Calculated properties

Sc3In3AlN7 (R3m, No. 160), Hf_Sc (site 1 of 3), 1 in every 9 substituted by optB88-vdW (remark: doubtful: it includes the strain energy of another functional's geometry) -> substitution energy E_sub 0.23 eV
(110)-oriented SnPtGe surface (F-43m, No. 216), 6.6 Å slab by optB88-vdW -> WF 4.43 eV
Sr2NiGe (R3m, No. 160) by DFT (r2SCAN) -> E_f -0.42 eV per atom
CuCNS (Cmc2_1, No. 36) by DFT (r2SCAN) -> V/N 16.9 Å³/atom [observed: CuCNS (Pbca): volume = 16.53 Å³/atom (diffraction)]
(100)-oriented SnSi4C surface (Imm2, No. 44), 3.6 Å slab by DFT (PBEsol) -> ionization energy 5.08 eV
B2 PdAl (Pm-3m), Ge substituting for Pd, 1 in 16 by DFT (r2SCAN) -> a-axis lattice constant 3.060 Å, doped-site bond distance d_avg, averaged over the 8 nearest neighbours 2.719 Å, volumetric strain based on volume per atom 0.842 %
(001)-oriented ZrNiSi surface (P4/nmm, No. 129), 19.0 Å slab by WC (remark: doubtful: it includes the strain energy of another functional's geometry) -> surface formation energy 1.86 J m⁻²
K2ZnGe2O6 (C222_1, No. 20) by mTASK -> calculated largest gap near EF 5.395 eV, calculated occupied-unoccupied gap 5.395 eV
Ir2MnTe6 (C2/m, No. 12) by HSEsol -> largest local magnetic moment (spin contribution) 4.171 Bohr magnetons
(110)-oriented Rh3Co7 surface (Amm2, No. 38), 3.9 Å slab by DFT (PBEsol) -> WF 4.68 eV
Ta7Mo (P2/m, No. 10), Ti_Ta (site 2 of 4), 1 in every 28 substituted by PET-OMat-S (machine-learned potential) -> substitution energy E_sub 0.12 eV
Nb6FeRh (Pm-3, No. 200) by hybrid DFT (HSE06) -> density of electronic states g(E) within roughly 0.4 eV on either side of the Fermi level 0.493 states/eV per atom
Ta3AlC2 (P6_3/mmc, No. 194), Hf_Ta (3-fold site), 16.7% Hf substitution by HSE03 -> density of electronic states g(E) within roughly 0.4 eV on either side of the Fermi level 0.251 states/eV per atom
Sc4Se3S (Cmmm), B substituting for Se (site 2 of 2), 1 in 12 by DFT (PBEsol) -> density of electronic states g(E) within roughly 0.4 eV on either side of the Fermi level 0.469 states/eV per atom
Cu3Au-type NbIr3 by HISS -> density of electronic states g(E) within roughly 0.4 eV on either side of the Fermi level 0.219 states/eV per atom
NbTi2SiC4 (P3m1), (11-20) surface, 4.9 Å film by DFT (r2SCAN) -> density of electronic states g(E) within roughly 0.2 eV on either side of the Fermi level 0.214 states/eV per atom